Computed values

Within DFT (PBE), AlBN2 (space group R3m) (+1% biaxial strain in the (0001) plane) is found to have an a of 2.895 angstrom, a lattice constant c of 14.03 angstrom, a mass density of 3.221 g cm⁻³, an average nearest-neighbor distance of 1.656 angstrom, a shortest center-to-vertex distance in the Al coordination polyhedron of 1.824 angstrom and a longest Al bond length in the first coordination shell of 1.888 angstrom.
BaCoOSe (space group Cmcm) was studied in DFT (PBEsol), where its a equals 4.040 angstrom, its b-axis lattice constant equals 12.80 angstrom, its lattice constant c equals 6.098 angstrom, its mass density equals 6.134 g cm⁻³, its average nearest-neighbor distance equals 2.267 angstrom and its shortest center-to-vertex distance in the Se coordination polyhedron equals 2.395 angstrom.
Within DFT (PBE), AuCuSn2 (space group Pmma) (-1.5% uniaxial strain along [010]) is found to have an a of 5.451 angstrom, a b-axis lattice constant of 4.160 angstrom, a lattice constant c of 7.620 angstrom, a mass density of 9.572 g cm⁻³, an average nearest-neighbor distance of 2.720 angstrom and a shortest center-to-vertex distance in the Au coordination polyhedron of 2.725 angstrom.
wurtzite CuI (space group P63mc) was studied in DFT (PBE), where its a equals 4.289 angstrom, its lattice constant c equals 7.060 angstrom, its mass density equals 5.623 g cm⁻³ and its average nearest-neighbor distance equals 2.632 angstrom. Experiment gives CuI (P63mc) a = 4.31 Å (hP4). Experiment gives CuI (marshite, F-43m) a density of 5.63 g/cm³.
Within PBE+U, NiZnTe3O8 (space group C2) is found to have an a of 12.68 angstrom, a b-axis lattice constant of 5.305 angstrom, a lattice constant c of 11.80 angstrom and a conventional unit cell angle β of 98.80 °.
Within DFT (PBEsol), Y2Sc2InN5 (space group R3m) (-1.5% uniaxial strain along [0001]) is found to have an a of 3.325 angstrom, a lattice constant c of 39.42 angstrom, a mass density of 5.973 g cm⁻³, an average nearest-neighbor distance of 2.307 angstrom, a shortest center-to-vertex distance in the Y coordination polyhedron of 2.351 angstrom and a longest Y bond length in the first coordination shell of 2.393 angstrom.
YbGePCl (space group R3m) (-0.8% biaxial strain in the (0001) plane) was studied in rev-vdW-DF2, where its a equals 3.781 angstrom, its lattice constant c equals 22.97 angstrom, its mass density equals 5.468 g cm⁻³, its average nearest-neighbor distance equals 2.599 angstrom, its shortest center-to-vertex distance in the Yb coordination polyhedron equals 2.678 angstrom and its longest Yb bond length in the first coordination shell equals 2.843 angstrom.
ordered W0.5Mo0.5Si2 (space group Cmmm) (+3% biaxial strain in the (100) plane) was studied in DFT (LDA), where its a equals 4.451 angstrom, its b-axis lattice constant equals 8.007 angstrom, its lattice constant c equals 4.632 angstrom, its mass density equals 7.888 g cm⁻³, its average nearest-neighbor distance equals 2.584 angstrom and its shortest center-to-vertex distance in the W coordination polyhedron equals 2.584 angstrom.
Within DFT (PBEsol), ordered Mg0.75Hg0.25S0.25Te0.75 (space group Pmm2) (-0.5% uniaxial strain along [100]) is found to have an a of 4.430 angstrom, a b-axis lattice constant of 8.956 angstrom, a lattice constant c of 6.207 angstrom, a mass density of 4.642 g cm⁻³, an average nearest-neighbor distance of 2.627 angstrom and a shortest center-to-vertex distance in the S coordination polyhedron of 2.446 angstrom.
Ru2Ni2Cu (space group C2/m) (-1.6% biaxial strain in the (100) plane) was studied in DFT (PBEsol), where its a equals 8.565 angstrom, its b-axis lattice constant equals 2.540 angstrom, its lattice constant c equals 6.147 angstrom, its mass density equals 10.87 g cm⁻³, its average nearest-neighbor distance equals 2.473 angstrom and its shortest center-to-vertex distance in the Ni coordination polyhedron equals 2.439 angstrom.
La2LuCr3O9 (space group P63cm) was studied in PBE+U, where its a equals 6.270 angstrom and its lattice constant c equals 12.03 angstrom.
tetragonal CsO2 (at 6 GPa) was studied in DFT (r2SCAN), where its a equals 4.114 angstrom, its lattice constant c equals 6.913 angstrom, its mass density equals 4.679 g cm⁻³, its average nearest-neighbor distance equals 1.819 angstrom and its ΔV/V_0 equals -15.51 %. Measurements on CsO2 (C11a, I4/mmm) at ambient pressure find a density of 3.77 g/cm³. Measurements on CsO2 (CaC2 type, I4/mmm) at ambient pressure find a = 6.29 Å (larger face-centred tetragonal cell).
Within DFT (r2SCAN), Ru3Cu4Al3 (space group Pm) (at 5 GPa) is found to have an a of 4.880 angstrom, a b-axis lattice constant of 4.105 angstrom, a lattice constant c of 6.434 angstrom, a mass density of 8.469 g cm⁻³, an average nearest-neighbor distance of 2.468 angstrom and a shortest center-to-vertex distance in the Cu coordination polyhedron of 2.419 angstrom.
ordered Hf0.5Ti0.5Cl4 (space group P2) (+1.5% uniaxial strain along [001]) was studied in PBE+D3(BJ), where its a equals 6.071 angstrom, its b-axis lattice constant equals 7.313 angstrom, its lattice constant c equals 6.326 angstrom, its mass density equals 3.187 g cm⁻³, its average nearest-neighbor distance equals 2.321 angstrom and its shortest center-to-vertex distance in the Cl coordination polyhedron equals 2.182 angstrom.
ScCuOTe (space group Pmm2) was studied in DFT (PBEsol), where its a equals 3.856 angstrom, its b-axis lattice constant equals 4.070 angstrom, its lattice constant c equals 4.510 angstrom, its mass density equals 5.915 g cm⁻³ and its average nearest-neighbor distance equals 2.180 angstrom.
Within DFT (PBE), ferroelectric orthorhombic HfO2 (+1% uniaxial strain along [100]) is found to have an a of 5.320 angstrom, a b-axis lattice constant of 5.034 angstrom, a lattice constant c of 5.072 angstrom, a mass density of 10.29 g cm⁻³, an average nearest-neighbor distance of 2.066 angstrom and a shortest center-to-vertex distance in the O coordination polyhedron of 2.038 angstrom. Measurements on unstrained HfO2 (tetragonal, P42/nmc) find a density of 10 g/cm³.
Within DFT (PBE), Co2CrFe3O8 (space group R-3m) (+0.75% biaxial strain in the (0001) plane) is found to have an a of 5.893 angstrom, a lattice constant c of 14.61 angstrom, a mass density of 5.279 g cm⁻³, an average nearest-neighbor distance of 1.940 angstrom, a shortest center-to-vertex distance in the Fe coordination polyhedron of 2.031 angstrom and a longest Fe bond length in the first coordination shell of 2.058 angstrom.
MoPd2NiGe2 (space group P-4m2) was studied in DFT (r2SCAN), where its a equals 3.626 angstrom, its lattice constant c equals 6.767 angstrom, its mass density equals 9.567 g cm⁻³, its average nearest-neighbor distance equals 2.487 angstrom, its shortest center-to-vertex distance in the Mo coordination polyhedron equals 2.538 angstrom and its longest Mo bond length in the first coordination shell equals 2.564 angstrom.
Within DFT (r2SCAN), Cs4Au6S5 (space group P31m) (at 0.5 GPa) is found to have an a of 10.31 angstrom, a lattice constant c of 5.266 angstrom, a mass density of 6.418 g cm⁻³, an average nearest-neighbor distance of 2.636 angstrom, a shortest center-to-vertex distance in the Au coordination polyhedron of 2.310 angstrom and a longest Au bond length in the first coordination shell of 2.318 angstrom. As measured, Cs4Au6S5 (P31m) at ambient pressure has a = 10.243 Å (single crystal, single-crystal X-ray diffraction).
Within PBE+D3(BJ), ordered GaTe0.375Se0.375S0.25 (space group P3m1) is found to have an a of 3.851 angstrom, a lattice constant c of 32.05 angstrom, a mass density of 5.009 g cm⁻³ and an average nearest-neighbor distance of 2.479 angstrom.
HfCrCN (space group R3m) (at 5 GPa) was studied in DFT (PBE), where its a equals 3.137 angstrom, its lattice constant c equals 14.64 angstrom, its mass density equals 10.24 g cm⁻³, its average nearest-neighbor distance equals 2.141 angstrom and its mean distance between the chromium site and the 6 closest atoms equals 2.139 angstrom.
Within DFT (PBEsol), Na3Cl2Br (space group P-6m2) is found to have an a of 3.944 angstrom, a lattice constant c of 10.51 angstrom, a mass density of 2.578 g cm⁻³, an average nearest-neighbor distance of 2.848 angstrom, a shortest center-to-vertex distance in the Cl coordination polyhedron of 2.823 angstrom and a longest Cl bond length in the first coordination shell of 2.879 angstrom.
ordered InP0.5As0.25Sb0.25 (space group R3m) was studied in DFT (PBEsol), where its a equals 4.303 angstrom, its lattice constant c equals 42.33 angstrom, its mass density equals 5.270 g cm⁻³ and its average nearest-neighbor distance equals 2.594 angstrom.
Within DFT (PBE), KAs4O6I (space group P6/mmm) (+1.5% biaxial strain in the (0001) plane) is found to have an a of 5.447 angstrom, a lattice constant c of 9.508 angstrom, a mass density of 3.818 g cm⁻³, an average nearest-neighbor distance of 2.126 angstrom, a shortest center-to-vertex distance in the As coordination polyhedron of 1.853 angstrom and a longest As bond length in the first coordination shell of 1.853 angstrom. As measured, unstrained KAs4O6I (P6/mmm) has a = 5.281, c = 9.169 Å (diffraction).
Nd3CoB5P2 (space group Cmcm) was studied in DFT (PBE), where its a equals 3.685 angstrom, its b-axis lattice constant equals 16.89 angstrom and its lattice constant c equals 9.900 angstrom.
MnCoSb4 (space group P2/m) (+1% uniaxial strain along [100]) was studied in DFT (PBEsol), where its a equals 5.739 angstrom, its b-axis lattice constant equals 3.278 angstrom, its lattice constant c equals 6.455 angstrom, its mass density equals 8.219 g cm⁻³, its average nearest-neighbor distance equals 2.538 angstrom and its shortest center-to-vertex distance in the Mn coordination polyhedron equals 2.587 angstrom.
HfTiVN3 (space group I4mm) (+1% biaxial strain in the (001) plane) was studied in DFT (PBEsol), where its a equals 3.062 angstrom, its lattice constant c equals 12.86 angstrom, its mass density equals 8.799 g cm⁻³, its average nearest-neighbor distance equals 2.052 angstrom, its shortest center-to-vertex distance in the Ti coordination polyhedron equals 1.990 angstrom and its longest Ti bond length in the first coordination shell equals 2.273 angstrom.
Within DFT (r2SCAN), ordered ZnS0.5Se0.5 (space group P3m1) is found to have an a of 3.901 angstrom, a lattice constant c of 12.82 angstrom, a mass density of 4.752 g cm⁻³, an average nearest-neighbor distance of 2.372 angstrom, a shortest center-to-vertex distance in the Se coordination polyhedron of 2.420 angstrom and a longest Se bond length in the first coordination shell of 2.456 angstrom.
Ni2TeCS2 (space group P21) (-1% biaxial strain in the (001) plane) was studied in DFT (PBE), where its a equals 5.296 angstrom, its b-axis lattice constant equals 5.881 angstrom, its lattice constant c equals 6.076 angstrom, its mass density equals 5.650 g cm⁻³, its average nearest-neighbor distance equals 2.019 angstrom and its shortest center-to-vertex distance in the C coordination polyhedron equals 1.713 angstrom.
Within DFT (PBE), ZrAu4 (space group Pnma) is found to have an a of 5.106 angstrom, a b-axis lattice constant of 4.953 angstrom, a lattice constant c of 14.57 angstrom, a mass density of 15.85 g cm⁻³, an average nearest-neighbor distance of 2.872 angstrom and a shortest center-to-vertex distance in the Au coordination polyhedron of 2.838 angstrom. Experimentally, it has a = 5.006, b = 4.845, c = 14.294 Å (on the paper's own axes).
Within DFT (PBEsol), Zr3Cu2Zn (space group Fd-3m) is found to have an a of 11.73 angstrom, a mass density of 7.666 g cm⁻³, an average nearest-neighbor distance of 2.678 angstrom, a shortest center-to-vertex distance in the Zr coordination polyhedron of 2.836 angstrom and a longest Zr bond length in the first coordination shell of 3.272 angstrom.
Within DFT (PBE), CsYCdSe3 (space group Cmcm) (-1% biaxial strain in the (010) plane) is found to have an a of 4.259 angstrom, a b-axis lattice constant of 16.46 angstrom, a lattice constant c of 11.10 angstrom, a mass density of 4.877 g cm⁻³, an average nearest-neighbor distance of 2.859 angstrom and a shortest center-to-vertex distance in the Cd coordination polyhedron of 2.615 angstrom. When CsYCdSe3 (Cmcm) is measured, a = 4.239, b = 15.819, c = 11.064 Å (153 K, diffraction, on the paper's own axes). When unstrained CsYCdSe3 (orthorhombic, Cmcm) is measured, the density is 5.114 g/cm³ (153 K, calculated from X-ray cell).